Crystal, Symmetry, Case, lab value, Method, Remark, Result
AsCl3, P212121, -, -, MACE-MPA-0+D3(BJ) (machine-learned potential), -, bulk elastic modulus 6 GPa
Co3Pt2Fe3, No. 115, -, -, PET-OMat-S (machine-learned potential), without LO-TO splitting, highest optical phonon frequency at Γ 243 cm-1
VCoSi, Pnma, +0.5% biaxial strain in the (001) plane, "unstrained VCoSi (Pnma): volume 12.23 Å³/atom (293 K, diffraction)", PBE, -, volume 12 Å3/atom
LiI, Fm-3m, -, volume 27.00 Å³/atom (diffraction), PBEsol, -, volume 26 Å3/atom
Se, P3121, +1% biaxial strain in the (0001) plane, "unstrained Se (hexagonal A8, P3121): a = 4.366, c = 4.954 Å; unstrained Se (α, blue, hexagonal, P3121): density 4.79 g/cm³ (293 K)", PBE+D3(BJ), -, unit-cell parameter a 4.098 Å; c 5.105 Å; density 5.299 g/cm^3; mean nearest-neighbour (NN) spacing 2.437 Å; shortest Se nearest-neighbour distance 2.437 Å; longest Se–X distance (X = first-shell neighbor) 2.437 Å
Ru3Hf3As2P, No. 174, -, -, PBE, doubtful: it includes the strain energy of another functional's geometry, enthalpy of formation -0.9 eV atom⁻¹
TiHfTe4, -, freestanding sheet, -, PET-OMat-S (machine-learned potential), -, mean in-plane stiffness (2D Young's modulus) 40.45 N/m
CsCl-type iron rhodium, -, -, volume 13.41 Å³/atom (diffraction), r2SCAN, -, volume 13 Å3/atom
BiSbSe3, -, "sheet, -1% biaxial strain in its plane", -, HSE06, "doubtful: the step to a band edge, which was taken from another method's bands, may not hold here", calculated E_g 1.2 eV
AlGaIn2As4, No. 8, -, -, PBE, -, volume 26 Å3/atom
CaReSbBi, I4/mmm, -, -, MACE-MPA-0 (machine-learned potential), -, enthalpy of formation 0.0 eV atom⁻¹
CrLaKO4, No. 67, -, -, PBE+U, -, net spin moment 0.0 Bohr magnetons per atom
YAl2N3, No. 71, -, -, HSE06, -, calculated direct band gap 3.081 eV
6H-zinc sulfide, -, -, band gap 3.84 eV (6H), HSE06@PBE, -, calculated E_g 3.2 eV
Ga2SeS, -, "sheet, +2% uniaxial strain along a shortest lattice vector", -, PBE, doubtful, ionization potential 5.9 eV
sodium oxide, No. 224, using the Ag2O cell parameters, -, WC, -, calculated direct band gap 0.842 eV